{"compound": "PdTe5", "space_group": "P-3m1", "method": "DFT (r2SCAN)", "magnetization M [μB/atom]": 0.00}
{"compound": "NiSbZr", "space_group": "#62", "method": "DFT (LDA)", "magnetization M [μB/atom]": 0.00}
{"compound": "Mn6Si6Zr", "space_group": "#191", "method": "DFT (r2SCAN)", "magnetization M [μB/atom]": 0.00}
{"compound": "Se4TaZr", "space_group": "#10", "method": "r2SCAN+rVV10", "magnetization M [μB/atom]": 0.00}
{"compound": "GeLi4Mg", "space_group": "#164", "method": "DFT (r2SCAN)", "remark": "the magnetic order is undecided", "magnetization M [μB/atom]": 0.05}
{"compound": "Pt2Te3", "space_group": "#166", "method": "optB86b-vdW", "magnetization M [μB/atom]": 0.00}
{"compound": "MnNi2", "space_group": "#65", "method": "DFT (r2SCAN)", "remark": "the magnetic order is undecided", "magnetization M [μB/atom]": 1.62}
{"compound": "BaNi2Sb4", "space_group": "#70", "method": "DFT (r2SCAN)", "magnetization M [μB/atom]": 0.00}
{"compound": "Ce2PbRu2", "space_group": "#65", "method": "DFT (r2SCAN)", "magnetization M [μB/atom]": 0.00}
{"compound": "2H-NbS2", "method": "DFT (r2SCAN)", "magnetization M [μB/atom]": 0.00}
{"compound": "tetragonal HfO3Sr", "space_group": "#140", "method": "DFT (r2SCAN)", "magnetization M [μB/atom]": 0.00}
{"compound": "Br3NaSr", "space_group": "#148", "method": "r2SCAN+rVV10", "magnetization M [μB/atom]": 0.00}
{"compound": "Co2MgNi2Y", "space_group": "#44", "method": "DFT (r2SCAN)", "magnetization M [μB/atom]": 0.57}
{"compound": "LaPdBi", "space_group": "F-43m", "method": "r2SCAN+rVV10", "magnetization M [μB/atom]": 0.00}
{"compound": "InReZr2", "space_group": "#123", "method": "DFT (PBEsol)", "magnetization M [μB/atom]": 0.00}
{"compound": "LaPt2Si2", "space_group": "P4/nmm", "method": "DFT (r2SCAN)", "magnetization M [μB/atom]": 0.00}
{"compound": "In2N4SnZn", "space_group": "#121", "method": "DFT (r2SCAN)", "magnetization M [μB/atom]": 0.00}
{"compound": "Ba4C4F2MgN8", "space_group": "#82", "method": "DFT (r2SCAN)", "magnetization M [μB/atom]": 0.00}
{"compound": "CuInTi2", "space_group": "#139", "method": "DFT (PBEsol)", "magnetization M [μB/atom]": 0.00}
{"compound": "CoNbO8Sr4", "space_group": "#65", "method": "DFT (r2SCAN)", "magnetization M [μB/atom]": 0.00}
{"compound": "LiCaH", "space_group": "P4/nmm", "method": "DFT (r2SCAN)", "magnetization M [μB/atom]": 0.00}
{"compound": "Cr4CuSe8Zn", "space_group": "#216", "method": "DFT (r2SCAN)", "magnetization M [μB/atom]": 0.80}
{"compound": "Hg4Rh", "space_group": "#229", "method": "DFT (r2SCAN)", "magnetization M [μB/atom]": 0.00}
{"compound": "ordered In0.25Ga1.75O3", "space_group": "#2", "method": "DFT (r2SCAN)", "magnetization M [μB/atom]": 0.00}
{"compound": "SSeW", "space_group": "#187", "method": "vdW-DF3-opt2", "magnetization M [μB/atom]": 0.00}
{"compound": "ScZr2N3", "space_group": "P-3m1", "method": "DFT (r2SCAN)", "magnetization M [μB/atom]": 0.00}
{"compound": "AlCoMn2", "space_group": "#216", "method": "DFT (r2SCAN)", "magnetization M [μB/atom]": 0.49, "observed": "saturation moment per atom 0.515 μB (polycrystal, 5 K, SQUID VSM magnetisation)"}
{"compound": "AlO3V", "space_group": "#148", "method": "hybrid DFT (HSE06)", "magnetization M [μB/atom]": 0.00}
{"compound": "As2O6Pd", "space_group": "#162", "method": "DFT (r2SCAN)", "magnetization M [μB/atom]": 0.00}
{"compound": "Al2GeO5", "space_group": "Pnnm", "method": "DFT (r2SCAN)", "magnetization M [μB/atom]": 0.00}
{"compound": "Al2O6Sr3", "space_group": "#139", "method": "r2SCAN+rVV10", "magnetization M [μB/atom]": 0.00}
{"compound": "AgDySn", "space_group": "#186", "method": "DFT (r2SCAN)", "remark": "4f moments left out", "magnetization M [μB/atom]": 0.00}